First-principles data

| Formula | Symmetry | System | Method | Remark | Result | experiment |
|---|---|---|---|---|---|---|
| AlSb | F-43m | - | r2SCAN | - | cell volume per atom 29.6 Å3/atom | volume = 28.86 Å³/atom (diffraction) |
| orthorhombic TiGeSi2O8 | Immm | neutral Ti-on-Si antisite defect, cell size N_atoms = 36 | r2SCAN | - | mean radial shift ⟨Δr⟩ of the defect's first neighbours (negative if inward) 0.121 angstrom; maximum displacement of a host atom from its unrelaxed position 0.156 angstrom | - |
| GaAl3N4 | P3m1 | neutral Ga interstitial, 32-atom cell | PBEsol | - | maximum displacement of a host atom from its unrelaxed position 0.822 angstrom | - |
| 1T-FeCl2 | P-3m1 | two-dimensional (2D) nanosheet, 4 ML | LDA | - | calculated band gap 0.00 eV | - |
| monoclinic CuCrBr4 | P2/m | two-dimensional (2D) nanosheet, 2 ML | rVV10 | - | work function φ 5.21 eV | - |
| Zr2CN | R-3m | - | PET-MAD-S 1.6 (machine-learned potential) | - | cell volume per atom 12.6 Å3/atom | - |
| wurtzite InN | P63mc | C substituting for N, 12.5% C | r2SCAN | - | lattice constant a 3.555 angstrom; lattice constant c 5.782 angstrom; average distance from the dopant site to its 4 nearest neighbors 2.180 angstrom; volume change per atom 1.108 % | - |
| rhombohedral HfZr4Se10(0001) surface | R-3m | 15.0 Å thin film | PBEsol | - | surface energy γ 0.68 J m⁻² | - |
| FeB-type TiSi(100) surface | Pnma | 16.3 Å thin film | RPBE | doubtful: it includes the strain energy of another functional's geometry | surface energy γ 2.17 J m⁻² | - |
| orthorhombic Ti2HfVGe4Si4 | C222 | - | PBE | - | N(E) within ~0.4 eV of EF 0.344 states/eV per atom; ΔH_mix relative to TiVGe2Si2 (F222) and TiHfGe2Si2 (F222) -2.620 meV atom⁻¹ | - |
| NaNbO3 | - | film, in (10-11) orientation,, thickness t ≈ 9 Å | PBEsol | - | conduction band minimum below the vacuum level 2.66 eV | - |
| monoclinic HfTiSe4 | Pc | - | r2SCAN | - | calculated band gap 0.15 eV | - |
| trigonal PtAs2(11-20) surface | P-3m1 | 5.4 Å thin film | PBE | - | work function φ 4.76 eV | - |
| rhombohedral LiOs2AgO6 | R32 | - | PBEsol | - | lattice constant a 5.282 angstrom; lattice constant c 13.11 angstrom | - |
| WSSe | R3m | sheet, 3 layers | PBE+D3(BJ) | doubtful | conduction band minimum below the vacuum level 3.26 eV | - |
| triclinic Li4AlGa3O8 | P1 | - | r2SCAN | - | reciprocal of the direction-averaged inverse hole effective mass 1.306 m0; ΔH_mix relative to LiGaO2 (Pna21) and LiAlO2 (Pna21) 1.848 meV atom⁻¹ | - |